orthorhombic rubidium trisulfide (space group Cmc21); r2SCAN+rVV10; mean atomic volume 29.5 Å3/atom; vs experiment: volume 30.28 Å³/atom (diffraction)
orthorhombic Cu8GeS6 (space group Pna21); r2SCAN; mean atomic volume 16.2 Å3/atom; vs experiment: Cu8GeS6 (Pmn21): volume 16.15 Å³/atom (293 K, diffraction)
rhombohedral BaHf(BO3)2 (space group R-3c); PBEsol; mean atomic volume 12.9 Å3/atom; vs experiment: BaHf(BO3)2 (R3c): volume 13.00 Å³/atom (295 K, diffraction)
monoclinic CsRb2BP2 (space group C2/c); r2SCAN+rVV10; mean atomic volume 33.2 Å3/atom
rhodium; r2SCAN; mean atomic volume 13.7 Å3/atom; vs experiment: volume 13.75 Å³/atom (diffraction)
Fe3PaO8 (space group Cmmm); r2SCAN+U; mean atomic volume 11.5 Å3/atom
orthorhombic scandium tungstate; r2SCANh; mean atomic volume 18.3 Å3/atom; vs experiment: volume 18.18 Å³/atom (200 K, diffraction)
Ca4MgSn3 (space group I4/mcm); r2SCAN+rVV10; mean atomic volume 29.8 Å3/atom
AlB2-type scandium diboride; r2SCAN; mean atomic volume 10.1 Å3/atom; vs experiment: volume 10.08 Å³/atom (diffraction)
triclinic SrLaTa2O3N3 (space group P1); HSE06; mean atomic volume 13.2 Å3/atom
tetragonal TiTaMo (space group P4/nmm); r2SCAN; mean atomic volume 16.8 Å3/atom
tetragonal MgZrRh (space group P4/nmm); r2SCAN; mean atomic volume 18.2 Å3/atom